First-principles data

## S3 Tm2 (P2/m, #10)
GW (G₀W₀@r2SCAN) results
remark: 4f levels left out
theoretical band gap: 2.8 eV
lab value: S3 Tm2 (cubic): band gap = 2.43 eV

## Fe16 Sc1 Ti3 Zr4 (P3m1, #156)
r²SCAN results
volume: 14 Å³/atom

## Mo1 Nb3 (Fm3̄m, #225)
r²SCAN results
bulk modulus: 197 GPa
lab value: Nb0.75Mo0.25 (alloy, Im-3m): bulk modulus = 188.8 GPa (298 K, ultrasonic pulse superposition)

## Ba3 Ir2 O9 (R3̄c, #167)
r²SCAN results
bulk modulus: 79 GPa